[PBEsol] (110)-oriented B2 RuSi surface, d_slab = 8.2 Å: D(E) averaged from about 0.2 eV below to about 0.2 eV above EF = 0.494 states/eV per atom
[LDA] SrCu2O3 [Cmmm], (100) surface, 3.9 Å film (remark: doubtful: it includes the strain energy of another functional's geometry): surface energy γ = 1.31 J m-2
[PBEsol+D3] CuInTe2 [I-42d], (110) surface, 8.9 Å film: E_vac − E_VBM = 4.65 eV
[PBEsol+D3] B3 AlSb: average volume per atom = 28.7 A^3/atom; vs experiment: volume = 28.86 Å³/atom (diffraction)
[HSE06@PBE] Ge2SSe [Pmc21], sheet, 2 layers (remark: doubtful): electron affinity (EA) = 3.20 eV
[AM05] CoNiSi₄ [P4/mmm], Fe-on-Ni substitution (Fe_Ni), sublattice concentration 1/4: D(E) averaged from about 0.4 eV below to about 0.4 eV above EF = 0.283 states/eV per atom
[PBEsol] B20 NiSi [P2₁3], As-on-Si substitution (As_Si), sublattice concentration 1/16: substitution energy = 1.25 eV
[LDA] Hf2ZrNb2S10, Sb substituting for S (site 6 of 10) in a sheet, 10% Sb: D(E) averaged from about 0.4 eV below to about 0.4 eV above EF = 0.341 states/eV per atom
[PBE0] HfTiO₄ [P2/c]: calculated VBM–CBM gap = 5.09 eV; vs experiment: HfTiO4 (orthorhombic, Pbcn): optical gap = 3.42 eV (film, as deposited, indirect allowed transition, XPS Hf:Ti 0.48:0.52, optical absorption)
[PET-OMAD-S+D3(BJ) (machine-learned potential)] SiSSe [Pc]: average volume per atom = 21.9 A^3/atom
[r2SCAN] (010)-oriented Ta₂O₅ surface [Pmmn], d_slab = 6.5 Å: E_vac − E_VBM = 5.89 eV
[MACE-MPA-0 (machine-learned potential)] Hg₂ZnTe₃ [P1], As-on-Te substitution (As_Te) (site 5 of 6), sublattice concentration 1/12: substitution energy = 0.71 eV
[r2SCAN] Ga₆PAs₅ [P3m1], Zn-on-Ga substitution (Zn_Ga) (site 1 of 6), sublattice concentration 1/18: a = 3.960 Å, cell length c = 19.67 Å, mean dopant-site bond length (CN = 4) = 2.416 Å, relative variation of the volume per atom = -0.301 %
[PBEsol] (100)-oriented D022 VAl₃ surface, d_slab = 7.5 Å: total magnetic moment per atom = 0.12 μB per atom
[LAK] (110)-oriented rock salt NaCl surface [Fm3̄m], d_slab = 11.9 Å: E_vac − E_VBM = 6.68 eV; vs experiment: NaCl (Fm-3m): ionisation energy = 8.54 eV (photoelectric threshold)
[r2SCAN] Ti₂CN [R3̄m]: D(E) averaged from about 0.4 eV below to about 0.4 eV above EF = 0.304 states/eV per atom